compound  space group  case  theory  remark  result  experiment
ordered Hg₀.₄Zn₀.₆S  R3m  -  Stillinger-Weber (force field)  -  average volume per atom 22 Å3/atom  -
LiNbS₃(112̄0) slab  R3̄  d_slab = 12.3 Å  HSE06@PBE  -  calculated band gap 2.0 eV  -
SnSi₂C₃  I4̄m2  neutral C self-interstitial, 30-atom simulation cell  GGA-PBEsol  -  greatest distance moved by any host atom 0.692 Å  -
Sc2AlN3  P-3m1  -  PET-MAD-S 1.6 (machine-learned potential)  -  average volume per atom 10 Å3/atom  -
Ta2Mo2AsP3  Cm  neutral Mo vacancy (site 1 of 2), 24-atom cell  r²SCAN  -  DOS near EF (about ±0.4 eV) 0.323 states/eV per atom  -
fluorite-type CoSi2  Fm-3m  (111) surface, 9.2 Å film  LDA  -  work function Φ 5.3 eV  CoSi2 (Fm-3m): work function = 4.77 eV (photoemission in ultrahigh vacuum)
ZrMoCS  P6̄m2  S-site P (next to 6 Mo), doped with 12.5% phosphorus  GGA-PBEsol  -  cell parameter a 3.306 Å; lattice parameter c 11.58 Å; average distance from the dopant site to its 6 nearest neighbors 2.490 Å; atomic volume change ΔΩ/Ω0 -0.179 %  -
SiWN₂  P3m1  -  GGA-PBE  doubtful  formation energy -0.5 eV/atom  -
magnesite (MgCO₃)  R3̄c  neutral vacant O site, 30-atom supercell, referenced to the pure elements  optB88-vdW  doubtful: it includes the strain energy of another functional's geometry  energy of formation 5.2 eV  -
IrNiSi₂  Pmm2  -  GGA-PBEsol  -  calculated band gap 0.0 eV  -
CaCu₅  P6/mmm  -  LDA  -  DOS near EF (about ±0.4 eV) 0.399 states/eV per atom  -
Ge₇Si₅  P3m1  -  GFN1-xTB (tight binding)  -  elastic stiffness constant C33 146.5 GPa; elastic stiffness constant C44 29.14 GPa; νH 0.286; empirically predicted hardness HV 5.689 GPa  -
M-type LuTaO4  C2/c  W substituting for Ta, 1 in 4  GGA-PBEsol  doubtful  ΔE_sub 3.6 eV  -
Hf₂ZrC₃  P3̄m1  -  WC  -  DOS near EF (about ±0.2 eV) 0.142 states/eV per atom  -
ordered Ge₀.₅Si₀.₅O₂(100) slab  Cmmm  d_slab = 6.1 Å  rSCAN  doubtful: it includes the strain energy of another functional's geometry  surface formation energy 1.1 J m-2  -
In₂Ga₃Al₂As₇  P1  neutral vacant As site (next to 3 Al and 1 In), 28-atom supercell, referenced to the pure elements  GGA-PBEsol  -  energy of formation 3.2 eV  -
α-Sr₂CrO₄(001) slab  I4/mmm  d_slab = 12.5 Å  GGA-PBEsol  -  surface formation energy 0.7 J m-2  -
ordered K₀.₂₅Na₀.₇₅I  Pm3̄m  I-site Se (next to 6 Na), site fraction 1/16  r²SCAN  -  cell parameter a 6.625 Å; average distance from the dopant site to its 6 nearest neighbors 3.193 Å; atomic volume change ΔΩ/Ω0 -0.748 %  -
HfCoNiSi2  I-4m2  (100) surface, 3.7 Å film  GGA-PBE  -  work function Φ 4.4 eV  -
NaS₂  I4̄2d  S-site Se (4-fold site), site fraction 1/16  GGA-PBE  -  ΔE_sub 0.1 eV  -
CuSn₄(110) slab  Ccce  d_slab = 8.5 Å  GGA-PBE  -  mean nearest-neighbour (NN) spacing 2.704 Å; distance between the top and bottom atomic planes of the slab 7.214 Å; shortest interatomic distance d_min 2.673 Å  -
zinc blende Si₀.₅Ge₀.₅  -  Ge-site P, site fraction 1/16  revPBE  doubtful: it includes the strain energy of another functional's geometry  ΔE_sub 0.5 eV  -
Pb5S4Te  I4/m  (110) surface, 6.7 Å film  GGA-PBE  doubtful: it includes the strain energy of another functional's geometry  surface formation energy 0.3 J m-2  -
ordered Sn₀.₅Ge₁.₅SiN₄  Pm  neutral vacant N site (site 8 of 8), 28-atom simulation cell  HSE  -  calculated highest occupied to lowest unoccupied eigenvalue gap 0.000 eV  -
ordered W₀.₅Mo₀.₅(010) slab  Pmm2  d_slab = 11.1 Å  EAM (force field)  -  surface formation energy 2.4 J m-2  -
ordered Ta₀.₅Nb₀.₅SSe  C2/m  freestanding sheet, 2L  LDA  -  work function Φ 5.3 eV  -
CsRbPdCl₆  F4̄3m  neutral vacant Cl site, 36-atom simulation cell  B3LYP  -  calculated widest band gap in the vicinity of the Fermi level 2.143 eV; calculated highest occupied to lowest unoccupied eigenvalue gap 2.143 eV; highest spin magnetic moment among all atomic sites 0.467 Bohr magnetons  -
SrPd2As2  I4/mmm  (100) surface, 6.5 Å film  optB88-vdW  -  calculated band gap 0.0 eV  bulk SrPd2As2 (I4/mmm): band gap = 0 eV (a metal, no gap)
BiSb3S4Br4  Pm  -  PBE+D3  -  conduction-band effective mass 0.38 m_e  -
BaCO₃  C2/m  -  GGA-PBE  doubtful: it includes the strain energy of another functional's geometry  formation energy -2.3 eV/atom  BaCO3 (witherite, Pnma): formation enthalpy = -1216.3 kJ/mol (298 K)
Hf₂Ti₄C₃N₃  P1  C-site P (site 3 of 3), site fraction 1/6  GGA-PBEsol  -  DOS near EF (about ±0.4 eV) 0.330 states/eV per atom  -
Ti2Ni2GeSi  Pmn21  (100) surface, 7.3 Å film  GGA-PBEsol  -  mean nearest-neighbour (NN) spacing 2.360 Å; distance between the top and bottom atomic planes of the slab 5.995 Å; shortest interatomic distance d_min 2.245 Å  -